DFT results

* zinc-blende SiGe (F-43m), vacancy of Ge, an ordered alloy, charge -2, spin 1, about D2d symmetry, nucleus: Ge with 4 Si at 2.40 to 2.42 Å, 6.37 Å from the atom with the most spin, mean of 4 alike: hybrid DFT (HSE06) (remark: a lower, rearranged state exists; the state is in doubt; the isotropic part lacks core polarization) isotropic hyperfine coupling A_iso of the ⁷³Ge nucleus -2.06 MHz, ⁷³Ge dipolar hyperfine constant T (A∥ = a_iso + 2T) -0.45 MHz
* aqueous substitution reaction between H3PO4 and Si(OH)3(OB(OH)2) yielding Si(OH)3(OP(O)(OH)2) and B(OH)3, undissociated molecules at 1 mol/L in pure water, no explicit solvent: ωB97M-V/C-PCM//B3LYP-D4 (remark: checked against only a few measurements) Gibbs free energy change for the reaction at 25 °C -3.9 kJ/mol
* CH2N* ⟶ CH2* + N* at the Si-terminated (011) facet of IrSi (lattice constants b < a < c): r²SCAN+rVV10//rev-vdW-DF2 (remark: the same calculation in rev-vdW-DF2 missed its lab check) activation energy from the adsorbed reactant 1.91 eV
* cubic Cu (Fm-3m), unsupported 0.89-nm-thick nanosheet with (100) faces, made, 5 atomic layers, 300 K, current along [011]: PBEsol on rescaled r²SCAN geometries (remark: not checked against measurements) ballistic conductance per unit width at E − EF = -0.2 eV 12.4 G₀/nm, ballistic conductance per unit width at E − EF = -0.1 eV 12.6 G₀/nm, ballistic conductance per unit width at E − EF = +0.1 eV 13.7 G₀/nm, ballistic conductance per unit width at E − EF = +0.2 eV 14.1 G₀/nm
* tetragonal Pd2CaGe2 (I4/mmm), r2SCAN structure: r²SCAN + Boltzmann transport with a constant mean free path (remark: not checked against measurements) orbital magnetoresistance with the field perpendicular to the current (three-axis average, field × mean free path = 100 T nm) 1.2 %, orbital magnetoresistance with the field perpendicular to the current (three-axis average, field × mean free path = 1000 T nm) 35 %, orbital magnetoresistance with field parallel to current (average of three axes, B times mean free path = 100 T nm) 0.67 %, orbital magnetoresistance with field parallel to current (average of three axes, B times mean free path = 1000 T nm) 17 %
* gaseous Ga(C5Me5), name: (pentamethylcyclopentadienyl)gallium: ωB97M-V//ωB97X-D3(BJ) C 2p AO contribution to the ionized MO (vertical ionization) 81 %, H 1s AO contribution to the ionized MO (vertical ionization) 10 %, Ga 4p AO contribution to the ionized MO (vertical ionization) 7 %, √⟨r²⟩ of the orbital emptied upon vertical ionization 2.0 Å
* gas-phase reaction Sn(OEt)2 → Sn(OH)(OEt) + C2H4: transition-state theory on r²SCAN-D4//PBE0-D3(BJ) (remark: not checked against measurements) log10 of the HPL rate constant k∞ in s⁻¹ at 200 °C -13.6, log10 of the HPL rate constant k∞ in s⁻¹ at 300 °C -8.9, log10 of the HPL rate constant k∞ in s⁻¹ at 400 °C -5.5
* gaseous MoCp2(OMe)2⁻, quartet, rearranged, anion of: bis(cyclopentadienyl)dimethoxomolybdenum: ωB97X-D3(BJ) (remark: a ground state's spin is unsure) shortest Mo–C distance 2.338 Å, shortest Mo–O distance 2.009 Å
* splitting of chemisorbed SiClF3 into adsorbed SiF3 and a chlorine adatom on Si-terminated MoSi2(112) with the tetragonal structure: harmonic transition-state theory on RPBE//rev-vdW-DF2 (remark: the reactant is unbound in this method, so this means little) log10(kf/s⁻¹) at 200 °C 3.7, log10(kf/s⁻¹) at 300 °C 5.2, log10(kf/s⁻¹) at 400 °C 6.2
* NH* → H* + N* step on silicon-terminated C54-TiSi2(111): optB88-vdW//rev-vdW-DF2 (remark: the same calculation in rev-vdW-DF2 missed its lab check) activation energy from the adsorbed reactant 1.21 eV
* cubic GaAs (F-43m), As-site Bi at the (111) ESF, charge 0: HSE06 on r²SCAN geometries (VASP) (remark: not checked against measurements) E_seg at the site nearest the fault plane, negative for binding -0.004 eV, minimum segregation energy among sites near the fault, negative if attractive -0.026 eV
* two-atom system of uncharged Ar and Au in free space, lowest electronic state found, the interaction energy over the bare nuclei's repulsion: scalar-relativistic r²SCAN (remark: not checked against measurements) screening function at an interatomic distance of 0.3 Å 0.121, screening function at an interatomic distance of 0.35 Å 0.0947, screening function at an interatomic distance of 0.4 Å 0.0750, screening function at an interatomic distance of 0.45 Å 0.0597, screening function at an interatomic distance of 0.5 Å 0.0481, screening function at an interatomic distance of 0.6 Å 0.0325
* O vacancy near the (11-20)-oriented 4H-SiC/SiO2 interface, 3.9 Å into the amorphous SiO2 from interface 1, at a site bonded to 2 Si: hybrid DFT (HSE06) (remark: one site in one model; a metastable level; not converged with the cell's size; this method missed its lab check) ε_vert(+2 → +1) − E_VBM of 4H-SiC 2.54 eV, ionic relaxation energy in charge state +1 after a vertical transition from charge state +2 1.90 eV, mass-weighted displacement ΔQ between charge states +2 and +1 3.1 amu^½ Å
* interstitial O in the subsurface of Al/Ni-terminated NiAl(110), the most weakly bound atom of an adsorbed layer of 10.0 O atoms/nm² (7 per cell), with the others left on the surface, most stable site up to 2.15 Å deep: BEEF-vdW on rescaled rev-vdW-DF2 geometries (remark: the same calculation in rev-vdW-DF2 missed its lab check on pure metals) energy with respect to surface-adsorbed O 0.86 eV
* SiO2 on Si0.75Ge0.25(001) strained to Si, Si dangling bond (backed by two Si and one Ge, a model of the Pb1 centre) near the interface, 1.0 Å into the Si0.75Ge0.25 from interface 1, total charge 0, reaction: Si• + H2O → Si-OH + H: DFT (r2SCAN) (remark: one path at one site in one model; the released atom ends up bonded, not free; an end point may not be fully relaxed; only H's modes are counted; not checked against measurements) ΔE_ZPE‡ (forward, H) -0.163 eV, change in forward barrier height due to zero-point energy, deuterated -0.115 eV, ZPE(transition state) − ZPE(final state) for hydrogen -0.095 eV, ΔE_ZPE,rev (D) -0.067 eV, ZPE correction to the reaction energy (H) -0.068 eV, ΔE_ZPE (reaction, D) -0.048 eV
* C54 TiGe2, with a the shortest axis and c the longest: RPBE length of lattice vector a 5.1169 Å, b lattice parameter 8.742 Å, cell parameter along the c axis 8.8846 Å [expt.: a = 8.611, b = 5.031, c = 8.789 Å (powder XRD, on the paper's own axes)]
* amorphous In-Ga-Zn oxide (In:Ga:Zn = 2:1:2), Ga atom (bonded to 5 O; 2.96 Å from the defect) at interstitial H (charge -1; as H on metal; nearest metals In at 1.8 Å, In at 2.0 Å, In at 3.0 Å, Ga at 3.0 Å and Zn at 3.2 Å): HSE06 on r²SCAN geometries (remark: such values missed their lab check; a learned potential made the glass; usually not the lowest form at this charge) quadrupole interaction constant C_Q of the ⁷¹Ga nucleus 26.6 MHz
* O-covered Mo(110) (0.50 ML, threefold sites, 2×1), surface Mo atom (bonded to 2 O and 10 Mo, and to Cl of the adsorbate; 1.1 Å below the adsorbate-free surface's top heavy atom; one of 2 alike) beside reacted TiCl4 (split into Cl2Ti (on Mo and O) and 2 × Cl (on Mo)), coverage 0.89 per nm²: r²SCAN+rVV10 (remark: other products may be lower) min. Mo-O bond distance 2.04 Å, largest bonded Mo–O distance 2.09 Å, smallest bond length d(Mo–Mo) 2.69 Å, upper end of the Mo–Mo bond-length range 3.17 Å, bond length between surface Mo and adsorbate Cl 2.59 Å
* CH2CCH2/Co(0001): RPBE//rev-vdW-DF2 (remark: the same calculation in rev-vdW-DF2 missed its lab check; the program warned about an electronic state) binding energy to the surface (negative if bound) -0.64 eV, formation energy with CH4(g) and H2(g) as reference states 4.21 eV
* tetragonal (P42/nmc) ZrO2 with Si on 6.25% of the cation sites, with the dopants filling adjacent cation planes in turn, normal to the polar phase's c axis, stress-free, Zr30Si2O64 cell: hybrid DFT (HSE06) (remark: the same calculation in r2SCAN+rVV10 missed its lab check; the tetragonal cell is distorted, and is tetragonal only on average) tr(ε^S)/3 (static, relative) 51.4, ε_min^S (static, smallest principal value) 20.8, intermediate principal static dielectric constant at constant strain 41.5, highest principal static k value at fixed strain 91.8
* reaction star-C4* → CCC* + C* on Co/Si-terminated CoSi(100), star-C4: three bare carbon atoms around a fourth: r²SCAN+rVV10//rev-vdW-DF2 (remark: the same calculation in rev-vdW-DF2 missed its lab check; the slab's lower magnetic state isn't used) activation energy from the adsorbed reactant 1.49 eV
* diamond cubic Si (Fd-3m), B on Si's site next to interstitial Mn, charge 0, spin 2, about Cs symmetry, nucleus: Si with 1 B at 2.08 Å and 3 Si at 2.39 Å, 4.32 Å from the atom with the most spin: r²SCAN on HSE06 geometries Voronoi atomic spin population ρ 0.009 electrons
* the reaction Ir(PF3)2* → Ir(PF3)* + PF3* on Al/Ir-terminated IrAl(110): rev-vdW-DF2 (remark: this method missed its lab check; an earlier saddle may be higher) activation energy from the adsorbed reactant 1.24 eV
* orthorhombic perovskite ZrPbO3 (Pbam), oxygen-site hydrogen, on the 4g site with 2 Zr + 1 Pb neighbours at a mean 2.21 Å: r²SCAN with HSE06 band edges (remark: this method missed its lab check) maximum stable charge state 1 e, lowest stable charge state q -1 e
* O-vacancy defect near the interface of an amorphous HfO2 film on amorphous InGa3Zn2O8, 0.7 Å into the amorphous InGa3Zn2O8 from interface 1, total charge +2, reaction: H in the O vacancy + H on a nearby anion → the vacancy + H2: DFT (r2SCAN) (remark: one path at one site in one model; the H2 is bound to the site; the end is hardly a minimum; not checked against measurements) ETS − EFS 0.01 eV
* aqueous reaction H14F2Si10 (SMILES F[Si]1(F)[SiH]2[SiH2][SiH]3[SiH2][SiH]([SiH2]2)[SiH2][SiH]1[SiH2]3) + H2O2 → H14F2OSi10 (SMILES F[Si]1(F)O[SiH]2[SiH2][SiH]3[SiH2][SiH]([SiH2]2)[SiH2][SiH]1[SiH2]3) + H2O, undissociated molecules at 1 mol/L in pure water, no explicit solvent: DLPNO-CCSD(T)/CBS//B3LYP-D4 plus ωB97M-V/SMD solvation (remark: checked against only a few measurements) Gibbs free energy change for the reaction at 25 °C -526.3 kJ/mol
* step in which adsorbed NH2 and adsorbed O react to give adsorbed NH and adsorbed OH on Al/Co-terminated CoAl(110): rev-vdW-DF2 (remark: not checked against measurements) energy of reaction with all species adsorbed separately 0.02 eV
* gas-phase electron-impact dissociative ionization e + SiCl2I2 → SiClI2⁺ + Cl + 2e: ωB97M-V//ωB97X-D3(BJ) (remark: not checked against measurements) 0 K thermochemical threshold energy 11.84 eV
* isolated slab of 8 cation layers cleaved from bulk α-Al2O3 (corundum, R-3c) along the (0001) plane, indexed on a 4.8 × 4.8 × 13.0 Å cell, with 1 HF taken up on each face per 20 Å² cell: r²SCAN+rVV10 (remark: not checked against measurements) layer-resolved ECoN averaged over both slab faces, cation layer 1 from the surface 4.8, layer-resolved ECoN averaged over both slab faces, cation layer 2 from the surface 5.8, layer-resolved ECoN averaged over both slab faces, cation layer 3 from the surface 5.8, layer-resolved ECoN averaged over both slab faces, cation layer 4 from the surface 5.8
* wurtzite-phase AlN(0001) layer between two copper (111) contacts held at the same potential, 8 cation planes thick, fcc Cu strained to fit the film, abrupt single-domain model, planes counted from the interface that the polarization points away from: r²SCAN+rVV10 (remark: not checked against measurements) mean Bader charge per cation in cation plane 1 2.41 e, mean Bader charge per cation in cation plane 2 2.41 e, mean Bader charge per cation in cation plane 3 2.41 e, mean Bader charge per cation in cation plane 4 2.41 e, mean Bader charge per cation in cation plane 5 2.41 e, mean Bader charge per cation in cation plane 6 2.41 e
* 6.25 cat.% La-doped monoclinic (P21/c) ZrO2 with charge-compensating vacancies on 1.56% of the oxygen sites and the dopants filling consecutive cation planes perpendicular to the c axis of the polar phase, stress-free, Zr30La2O63 cell: r²SCAN+rVV10 effective coordination number of La 5.8, mean bond length at La sites 2.328 Å, effective coordination number of Zr 6.7, mean bond length at Zr sites 2.145 Å, effective coordination number of O 3.4, mean bond length at O sites 2.151 Å
* amorphous InGaZnO4 with a low mass density of 5.53 g cm⁻³, O atom (neighbours Ga at 1.85 Å (which has 4 O), Zn at 1.90 Å (5 O), Zn at 1.92 Å (3 O); 2.61 Å from the defect) at an O vacancy holding two H (charge +1; as two H on metals; the missing O was bonded to 1 Ga and 2 Zn; nearest metals Zn at 1.8 Å, Ga at 2.2 Å, Zn at 2.5 Å, Zn at 3.3 Å and Ga at 3.7 Å): LAK on r²SCAN geometries (remark: a learned potential made the glass; the structure isn't a minimum in HSE06; this form is never the stable one in HSE06) Fermi contact coupling A_iso of ¹⁷O -28.1 MHz, smallest-magnitude principal value of the ¹⁷O hyperfine tensor -5.6 MHz, intermediate-magnitude principal value of the ¹⁷O hyperfine tensor -5.7 MHz, largest-magnitude principal component of the oxygen-17 hyperfine interaction -73.0 MHz